DFT results

We ran HSE06 on Ag7ZrF15 (Cm) and found that its computed lowest direct bandgap is 2.02 eV and its mass per unit volume is 5.27 g cm⁻³. When trigonal Mg2CaN2 (P-3m1, #164) is calculated with DD-RSH-CAM, the computed energy by which the lowest direct gap exceeds the band gap with the DD-RSH-CAM functional is 0.00 eV. When monoclinic Be10Li7K3P10 (Pm, #6) is calculated with r2SCAN+rVV10, the computed lowest direct bandgap is 1.22 eV. We ran r2SCAN on orthorhombic RhMnLiO4 (Imma, #74) and found that its magnetic moment per atom is 0.00 μB/atom. When Th2ZrO6 (Immm) is calculated with r2SCAN, the mass per unit volume is 8.96 g cm⁻³, the energy above the lowest-energy combination of other phases is 91 meV per atom and the cohesive energy (E_coh) is 7.80 eV per atom. We ran r2SCAN+rVV10 on HgThTe (P4/nmm) and found that its incompressibility is 79 GPa. When LaPtSn (P-6m2) is calculated with r2SCAN, the magnetic moment per atom is 0.00 μB/atom. When monoclinic NbNi3LiO6 (C2, #5) (element: Li) is calculated with r2SCAN+U, the energy relative to competing phases after complete removal of lithium is 109 meV per atom. We ran HSE06 on orthorhombic CaKCl3 (Pnma, #62) and found that its computed lowest direct bandgap is 7.09 eV. We ran r2SCAN on Gd2Ru6BC (Fm-3m) and found that its largest site-resolved magnetic moment is 7.03 Bohr magnetons, its magnetization is 1.13 T, its absolute value of the spin polarization at EF is 5 % and its magnetic energy difference ΔE = E_other − EFM (lowest-energy other order) is 4 meV per magnetic atom. When rhombohedral FeAlB2O6 (R-3, #148) is calculated with r2SCAN+U, the incompressibility is 211 GPa. Experiment gives C6Cl6 (P21/c) a formation enthalpy of -127.6 kJ/mol, or -0.1102 eV/atom (298 K, quoted from CRC Handbook). We ran r2SCAN+rVV10 on monoclinic C5Cl5 (Cm, #8) and found that its enthalpy of formation is 0.03 eV per atom. When orthorhombic ZrNaRbF6 (Immm, #71) is calculated with r2SCAN, the enthalpy of formation is -3.64 eV per atom. When monoclinic InZn2AgS4 (Pc, #7) (species: O2, start: crystal) is calculated with r2SCAN, the energy liberated on incorporation of O2 is 3.86 eV per molecule and the first-step O2 uptake by mass is 19.9 %. When tetragonal MgCN2 (I-42d, #122) is calculated with r2SCAN, the mass per unit volume is 1.94 g cm⁻³ and the cohesive energy (E_coh) is 5.39 eV per atom. When V3(P2O7)F2 (P-3m1) is calculated with r2SCAN+U, the computed lowest direct bandgap is 3.30 eV.